Calculated properties

BLYP predicts that RbCsSc2S4 (P-6m2, No. 187) (remark: doubtful: it includes the strain energy of another functional's geometry) has a heat of formation of -1.9 eV per atom.
r2SCAN+rVV10 predicts that Ru2RhNi2Al5 (R-3m, No. 166) (remark: doubtful: it includes the strain energy of another functional's geometry) has a heat of formation of -0.8 eV per atom.
In experiments on TaS2 (P63/mmc), the formation enthalpy is -354 kJ/mol (powder, Kubaschewski's thermochemical tables). MACE-MPA-0 (machine-learned potential) predicts that 2H-tantalum disulfide (remark: doubtful: it includes the strain energy of another functional's geometry) has a heat of formation of -1.0 eV per atom.
TM predicts that Ag4PbBi (F-43m, No. 216) has a heat of formation of 0.0 eV per atom.